Calculated properties

TaSiC2 in P-4m2, no. 115 by PBE => volume 13 Å³/atom
MoRu5 in P-6m2 by PET-MAD-S 1.6 (machine-learned potential) => volume 14 Å³/atom
Nb3MoN4 in P-6m2, no. 187 by PET-OMat-S (machine-learned potential) => volume 11 Å³/atom
γ-CuTi-type ZrAg by SevenNet-0 (machine-learned potential) => volume 21 Å³/atom; vs observed: volume 19.85 Å³/atom (diffraction)
YPtSb in F-43m by r2SCAN => volume 24 Å³/atom; vs observed: volume 23.05 Å³/atom (diffraction)
Mg8PbGe3 in Pm-3m by PET-OMAD-S (machine-learned potential) => volume 23 Å³/atom
NbMo2 in I4/mmm, no. 139 by PET-MAD-S 1.6 (machine-learned potential) => volume 16 Å³/atom
CuZnP in F-43m by PET-OMat-S (machine-learned potential) => volume 15 Å³/atom
chalcopyrite silver gallium telluride by PBEsol => volume 30 Å³/atom; vs observed: volume 29.51 Å³/atom (diffraction)
hcp Ag in P63/mmc, at 3 GPa by PBEsol => volume 16 Å³/atom; vs observed: Ag (P63/mmc) at ambient pressure: volume 17.81 Å³/atom (diffraction)
AgAu3 in P-3m1 by PBEsol => volume 17 Å³/atom
β-lithium aluminide, under uniaxial strain of +1.5% in the [111] direction by PET-OMat-S (machine-learned potential) => volume 16 Å³/atom
HgCdSeTe in Pmm2, no. 25 by PET-OMAD-S (machine-learned potential) => volume 31 Å³/atom
ordered SrTe0.25Se0.75 in Pm-3m, no. 221 by PBEsol => volume 32 Å³/atom
Nb3CN2 in I4/mmm by r2SCAN => volume 11 Å³/atom
NbAl in I4_1/amd, no. 141 by PBEsol => volume 16 Å³/atom
B2 ScRh in Pm-3m, no. 221 by PET-OMAD-S (machine-learned potential) => volume 16 Å³/atom; vs observed: volume 16.45 Å³/atom (diffraction)
rock salt yttrium monosulfide in Fm-3m, no. 225 by PBEsol => volume 20 Å³/atom; vs observed: volume 20.65 Å³/atom (diffraction)
InBAs2 in R3m, no. 160 by PBE => volume 21 Å³/atom
L12 Pt3Sn, at a pressure of 4 GPa by PBEsol => volume 16 Å³/atom; vs observed: Pt3Sn (Pm-3m) at ambient pressure: volume 16.00 Å³/atom (diffraction)
akimotoite (magnesium metasilicate), at a pressure of 9 GPa by PBEsol => volume 8 Å³/atom; vs observed: MgSiO3 (R-3) at ambient pressure: volume 8.75 Å³/atom (diffraction)
NbMo3 in Fm-3m by PBEsol => volume 16 Å³/atom
rock salt barium sulfide, at a pressure of 4 GPa by PBEsol => volume 30 Å³/atom; vs observed: BaS (Fm-3m) at ambient pressure: volume 32.58 Å³/atom (diffraction)
TaW7 in Im-3m, no. 229 by PBEsol => volume 16 Å³/atom